When orthorhombic SiGe (space group Fmmm) (at a pressure of 1 GPa) is calculated with r2SCAN, the volume is 22.3 Å³/atom.

We ran r2SCAN on hexagonal Pt3Rh (space group P-6m2) (same cell size and shape as Pt3Au) and found that its mean distance to the nearest neighbour is 2.775 Å and its mean distance from the Rh site to its 12 nearest neighbours is 2.788 Å.

When LaCoP (space group I41md) (-1.6% biaxial strain in the (001) plane) is calculated with PBEsol, the volume is 17.9 Å³/atom.

When orthorhombic LiMgAuSe2 (space group Pccm) is calculated with r2SCAN, the static permittivity is 12.5.

When orthorhombic Hf3Rh6Zn2Ga (space group Immm) is calculated with HSEsol, the volume is 14.8 Å³/atom.

When BaNbP2O8 (space group C2/m) (+2.25% uniaxial strain along [100], other dimensions held) is calculated with PBEsol (remark: without LO-TO splitting), the top optical phonon is 1153 cm-1.

When monoclinic Nb6C2ON3 (space group Cm) ((001)-plane biaxial strain: -1.2%) is calculated with PBEsol, the volume is 11.3 Å³/atom.

When tetragonal CaNb2Pt2 (space group I4/mmm) is calculated with PBEsol, the bulk modulus is 130 GPa.

We ran PBEsol on monoclinic CsRbAlGaS4 (space group C2) and found that its volume is 29.1 Å³/atom.

When Ir3ZnGa2 (space group P4/mmm) is calculated with PBEsol, the lowest optical phonon at the zone centre (negative if imaginary) is 64.40 cm⁻¹.

Experimentally, unstrained Fe3Si (DO3, Fm-3m) has an ordered moment of 2.23 μB (for Fe, D site, 8 nearest Fe neighbours, neutron diffraction). When D03 Fe3Si (-1.2% strain applied along the [110] axis) is calculated with HSE06, the density of states within about 0.2 eV of the Fermi level is 0.243 states/eV per atom, the spin polarisation near the Fermi level is -2.10 % and the largest spin moment on one atom is 2.943 μB.

When LaYGaAl (space group F-43m) is calculated with r2SCAN, the phonon-limited resistivity at 300 K is 26.9 μΩ cm.

We ran HSE06 on orthorhombic W2SiGe (space group Cmmm) (same cell size and shape as Ti2SiGe) and found that its calculated band gap is 0.00 eV.

When rhombohedral PdSnF6 (space group R-3) is calculated with PBEsol, the density of states within about 0.2 eV of the Fermi level is 0.658 states/eV per atom.

We ran HSE06 on Li2ClBr (space group P-4m2) (at 0.5 GPa) and found that its calculated smallest direct gap is 6.371 eV.

When unstrained SiC (6H, P63mc) is measured, the refractive index is 2.8 (at 400 nm). When unstrained SiC (phase not stated) is measured, the electronic permittivity is 6.52 (300 K) and the size of the birefringence is 0.043 (single crystal, at 589 nm). We ran PBEsol on 10H-SiC (space group P3m1) (-1% strain applied along the [0001] axis) and found that its lowest optical phonon at the zone centre (negative if imaginary) is 90.02 cm⁻¹, its mean electronic relative permittivity is 7.165, its long-wavelength refractive index (mean over directions) is 2.677 and its birefringence (extraordinary less ordinary index) is 0.038.

When monoclinic SrPbLaTaO6 (space group Cm) is calculated with SevenNet-0 (machine-learned potential), the shear modulus (Hill average) is 35.10 GPa, the Young's modulus (Hill average) is 95.07 GPa, the Poisson's ratio (Hill average) is 0.354, the longitudinal speed of sound in a polycrystal is 4.548 km/s, the transverse speed of sound in a polycrystal is 2.160 km/s and the elastic Debye temperature is 289.0 K.

When cubic Zn3HgSn8 (space group Pm-3m) is calculated with optB88-vdW, the calculated band gap is 0.00 eV.

We ran HSE06+D3(BJ) on monoclinic BiIn2SbTe6 (space group Cm) and found that its volume is 30.4 Å³/atom.

When hexagonal CaCdAsH (space group P63mc) is calculated with MACE-MPA-0 (machine-learned potential), the volume is 20.6 Å³/atom.

When Mo2AuC (space group R3m) is calculated with HSE06, the lowest optical phonon at the zone centre (negative if imaginary) is 79.52 cm⁻¹.

We ran SevenNet-0 (machine-learned potential) on orthorhombic Ba2SrO3 (space group Immm) and found that its shear modulus (Hill average) is 33.51 GPa, its Young's modulus (Hill average) is 86.29 GPa, its Poisson's ratio (Hill average) is 0.288, its longitudinal speed of sound in a polycrystal is 4.515 km/s, its transverse speed of sound in a polycrystal is 2.465 km/s and its elastic Debye temperature is 298.6 K.

When triclinic ZnGa2SeSTe2 (space group P1) ((100)-plane biaxial strain: -2%) is calculated with v2-sregTM, the calculated band gap is 1.63 eV.

We ran RS-DDH on AgGaSnS4 (space group I-4) and found that its calculated band gap is 2.73 eV.

When cubic TiNiAgAl (space group F-43m) (at a pressure of 8 GPa) is calculated with r2SCAN, the density of states within about 0.2 eV of the Fermi level is 0.496 states/eV per atom and the mean Fermi velocity is 3.497 10⁵ m/s.

When trigonal MgZn5S3Se3 (space group P3m1) (same cell size and shape as CdZn5S3Se3) is calculated with HLE17, the calculated smallest direct gap is 2.429 eV.

When trigonal CsKHgF6 (space group P3m1) is calculated with PET-MAD-S 1.6 (machine-learned potential), the lowest optical phonon at the zone centre (negative if imaginary) is 56.12 cm⁻¹.

In experiments on Sn3O4 (monoclinic, P21/c), the highest zone-centre phonon is 700 cm⁻¹ (film, 295 K, Raman). We ran LDA on Sn3O4 (space group P21/c) (remark: without LO-TO splitting) and found that its top optical phonon is 701 cm-1.

When rhombohedral Ga2Al5As2Sb5 (space group R3m) (-1.2% strain applied along the [0001] axis) is calculated with HSE06, the lattice constant a is 4.270 Å, the lattice constant c is 72.25 Å, the density is 4.511 g/cm³, the mean distance to the nearest neighbour is 2.570 Å, the shortest distance from Ga to its first shell of neighbours is 2.460 Å and the longest distance from Ga to its first shell of neighbours is 2.633 Å.

We ran r2SCAN on Rb2Ag2ThO4 (space group C2/m) and found that its density is 6.445 g/cm³, its mean distance to the nearest neighbour is 2.222 Å, its lattice constant a is 13.39 Å, its lattice constant b is 3.809 Å, its lattice constant c is 9.565 Å and its β of the conventional cell is 133.8 °.

Measurements on unstrained C (diamond, Fd-3m) find an electronic permittivity of 5.5 (table mostly at 300 K) and a refractive index of 2.42 (average index). We ran r2SCAN on cubic C (space group Fd-3m) ((110)-plane biaxial strain: +3%) and found that its lowest optical phonon at the zone centre (negative if imaginary) is 1211 cm⁻¹, its mean electronic relative permittivity is 5.909 and its long-wavelength refractive index (mean over directions) is 2.431.

We ran vdW-DF-C09 on cubic Rb2MgCdF6 (space group Fm-3m) ((001)-plane biaxial strain: +0.75%) and found that its energy relative to the unstrained cell is 0.789 meV/atom and its mean in-plane stress, positive in tension is 1.057 GPa.